DFT results

compound & symmetry & system & theory & result & lab value \\
\hline
LiBaAs & P-6m2, no. 187 & P = 1.5 GPa & r2SCAN meta-GGA & volume 26.1 Å³/atom & - \\
MgAgSn & F-43m, no. 216 & - & DFT (PBEsol) & density 6.235 g/cc; average nearest-neighbour interatomic distance 2.789 Å; lattice parameter a 6.442 Å; mean Ag-site bond distance (CN = 8) 2.789 Å & - \\
AlBN2 & Pmc21 & - & DFT (PBEsol) & calculated energy gap 3.93 eV & - \\
cubic BAs & F-43m, no. 216 & P = 12 GPa & PET-OMat-S (machine-learned potential) & volume 12.9 Å³/atom & BAs (F-43m) at ambient pressure: volume = 13.63 Å³/atom (diffraction) \\
GaIn$_2$As$_2$Sb & I-4m2, no. 119 & - & DFT (PBEsol) & elastic constant C$_{44}$ 32.17 GPa; ν$_{VRH}$ 0.292; empirical-model Hv 3.878 GPa; longitudinal wave velocity of the polycrystalline aggregate 3.960 km/s; polycrystalline transverse sound velocity 2.145 km/s; θ$_D$ from elastic constants 233.8 K & - \\
rock-salt BaSe & Fm-3m, no. 225 & biaxial ε$_∥$ = +1%, (001) plane & HSE06@PBE & calculated minimum direct energy gap 2.969 eV & unstrained BaSe (NaCl type, Fm-3m): smallest direct gap = 3.66 eV (single crystal, 2 K, direct gap at X point) \\
ScAuGe & P63mc & +1% biaxial strain in the (0001) plane, other dimensions held & DFT-LDA & calculated energy gap 0.00 eV & - \\
antifluorite Li$_2$S & - & - & GW (G0W0@PBEsol) & calculated minimum direct energy gap 6.007 eV & - \\